We ran r2SCAN on the (110) surface of YB6 in Pm-3m, No. 221 and found that its work function Φ is 3.83 eV. In experiments on YB6 (Pm-3m), the work function is 2.22 eV (extrapolated to 0 K; increases linearly with temperature, thermionic emission).
When V_N (q = 0) in Ca4TiN4 in P-1, No. 2 is calculated with r2SCAN, the net magnetic moment of the vacancy supercell relative to the pristine supercell is 1 Bohr magnetons.
We ran r2SCAN on GdBiTe3 in R3m, No. 160 and found that its atomic volume is 36.2 Å^3/atom.
When MgNi5As2 in P21/m is calculated with r2SCAN, the surface energy γ of the lowest-energy face in its most stable termination is 0.85 J m-2 and the WF of the most easily formed facet in its most stable termination is 4.13 eV.
We ran r2SCAN on the (321) surface of Ni2B in I4/mcm, No. 140 (no spin) and found that its specific surface energy is 2.55 J m-2.
We ran r2SCAN+U on NiGaCrO4 in P4122, No. 91 and found that its atomic volume is 10.1 Å^3/atom.
We ran r2SCAN on the (110) surface of ZrTaN2 in P4/mmm and found that its work function Φ is 2.51 eV.
When TlCa2Pb2Te5 in I4/mmm, No. 139 is calculated with r2SCAN, the density ρ is 6.57 g cm⁻³, the formation energy with respect to competing phases is 30 meV per atom, the atomisation energy per atom is 3.32 eV/atom and the density of states at the Fermi level is 0.28 per eV per atom.
When beta-ZrNCl is calculated with HSE06, the calculated energy band gap is 2.72 eV. In the lab, ZrNCl (R-3m) shows a band gap of 3.0 eV.
When NaSrTa2O6 in Cmmm, No. 65 is calculated with r2SCAN, the bulk modulus B is 169 GPa.
When TiTaMo in C2/m, No. 12 is calculated with r2SCAN+rVV10, the density ρ is 10.85 g cm⁻³, the formation energy with respect to competing phases is 10 meV per atom, the atomisation energy per atom is 6.54 eV/atom and the density of states at the Fermi level is 0.90 per eV per atom.
We ran r2SCAN on the (122) surface of TiZn8Si7Sb16 in I-4, No. 82 (remark: may be polar) and found that its specific surface energy is 0.68 J m-2.
We ran a hydrogen-like model (on r2SCAN+rVV10's band mass) on Al on Sn's site in MgZnSn2As4 in I-4 (remark: a hydrogen-like estimate) and found that its acceptor ionization energy is 0.02 eV and its trap depth of the deepest defect level, relative to the nearest band edge is 0.02 eV.
When RuSi2 in C2/m (face: (2 0 -1)) is calculated with a learned potential, on slabs that it relaxed and DFT didn't, the Wulff-averaged surface energy from slabs optimized by a machine learning interatomic potential without DFT relaxation is 2.24 J m-2, the area fraction of the dominant facet family in the Wulff shape (MLIP-relaxed slabs, no DFT relaxation) is 14.2 %, the Wulff shape flatness (MLIP-relaxed slabs, no DFT relaxation) is 1, the elongation of the equilibrium crystal shape from slabs relaxed with a machine-learned potential rather than DFT is 1.07, the sphericity Ψ of the Wulff construction from slabs optimized with a machine-learned interatomic potential and not with DFT is 0.97 and the {20−1} Wulff area fraction, from slabs optimized with a machine-learned interatomic potential rather than DFT is 5 %.
We ran RPBE on the (11-21) surface of Zr6ON2 in P-31m, No. 162 (slab: large) and found that its hydrogen adsorption energy calculated with the RPBE functional is -1.20 eV.
When NiO(OH) in Cm is calculated with r2SCAN+U, the calculated direct gap E_g^dir is 0.63 eV.
We ran HSE06+D3 on CuPtSbS2 in P3m1, No. 156 and found that its atomic volume is 19.3 Å^3/atom.
When ordered Mg0.25Cd0.25Zn0.5Te in I-4, No. 82 is calculated with r2SCAN+rVV10, the density ρ is 5.22 g cm⁻³, the formation energy with respect to competing phases is 10 meV per atom and the atomisation energy per atom is 2.71 eV/atom.
When Ba3In2O6 in I4/mmm, No. 139 is calculated with evGW0 from r2SCAN, the minimum vertical QP gap in eigenvalue-only self-consistent GW with fixed W (evGW0) is 3.31 eV.
We ran r2SCAN on CaLaBi in I4/mmm, No. 139 and found that its ΔE_f is -0.92 eV/atom.
When interstitial Se in orthorhombic YF3 in Pnma is calculated with r2SCAN, against HSE06's band edges, the depth of the donor charge transition level from the CBM is 5.85 eV, the acceptor ionization energy is 5.97 eV and the trap depth of the deepest defect level, relative to the nearest band edge is 4.41 eV.
We ran DD-RSH-CAM, as a correction to r2SCAN on the (0001) surface of LiBC in P63/mmc and found that its EA (DD-RSH-CAM) is -0.17 eV and its DD-RSH-CAM ionization potential of the most stable surface is 1.48 eV.
When CuMg5O6 in C2/m, No. 12 is calculated with r2SCAN+U+rVV10, the largest local moment is 0.71 Bohr magnetons, the magnetization is 0.00 T and the FM stabilisation energy against the most favourable competing order is -3 meV per magnetic atom.
We ran HSE06 on CuInSiS4 in I-4, No. 82 and found that its atomic volume is 22.1 Å^3/atom.
We ran HSE06+D3 on AgCuCdSiTe4 in I-4 and found that its calculated direct gap E_g^dir is 1.32 eV, its calculated E_g (with SOC) is 1.09 eV, its density ρ is 6.04 g cm⁻³ and its formation energy with respect to competing phases is 10 meV per atom.
We ran r2SCAN+rVV10 on the (010) surface of GaTeI in Pnma, No. 62 and found that its E_vac − E_VBM is 5.98 eV.
We ran r2SCAN+rVV10 on Ag12Zn12PdIn11Se36 in Cm and found that its bulk modulus B is 58 GPa.
When Ti2CuAl3 in R-3m, No. 166 is calculated with r2SCAN, the shear modulus G is 93 GPa and the E is 225 GPa.
We ran r2SCAN+rVV10 on ordered Hg0.8Cd0.2Te in P3m1, No. 156 and found that its equilibrium morphology flatness is 1, its Wulff area ratio A_{hkl}/A_total for the dominant form is 44 % and its average surface energy γ_avg of the Wulff particle is 0.314 J m-2.
We ran HSE06 on CuGaGeTe4 in I-4, No. 82 and found that its calculated energy band gap is 0.79 eV.
When Co2PdTe6 in P-31m, No. 162 is calculated with r2SCAN+rVV10, the net magnetization is 0.00 μB/atom.
We ran r2SCAN on the (02-21) surface of Sr3Mg8Mn(PO4)8 in P-3 and found that its specific surface energy is 0.58 J m-2.